DFT results

lithium telluride (Li2Te) in P4/nmm by HSE06 hybrid DFT -> E_f -1.11 eV atom⁻¹; vs measured: Li2Te (Fm-3m): formation enthalpy = -85 kcal/mol, or -1.23 eV/atom (298 K)
Al4GaSb5 in Imm2 by G0W0 with spin-orbit coupling -> calculated band gap Eg 1.57 eV; vs measured: Al0.8Ga0.2Sb (alloy, F-43m): band gap = 1.49 eV (300 K, cast ingot, p-type 8.6e17 to 2.8e18 cm-3, optical)
SbTc2Ti in Fm-3m by DFT (PBEsol) -> elastic shear modulus 105 GPa, modulus of elasticity 274 GPa
AgScSe2 in P-3m1, carriers: holes by PBEsol, with HSE06's band energies -> acoustic-phonon contribution to the hole resistivity, to the nearest 5% 0.00 %, density of states effective mass m*d of holes from HSE06 bands 0.33 m0
CuO4Pd3 in Pnnm by r2SCAN+rVV10 -> ρ_calc 7.78 g/cc, decomposition energy (negative if stable) 4 meV/atom, E_coh per atom 4.27 eV atom⁻¹
NbTeCl3OF4 in Cm by r2SCAN+rVV10 -> ρ_calc 3.80 g/cc, decomposition energy (negative if stable) 40 meV/atom, E_coh per atom 4.15 eV atom⁻¹
Sc3Re2Ge3 in P63/mcm by r2SCAN meta-GGA -> E_f -0.56 eV atom⁻¹
NaSn in Cmcm by rev-vdW-DF2 -> atomic volume 27.8 Å³ per atom; vs measured: NaSn (I41/acd): volume = 29.73 Å³/atom (diffraction)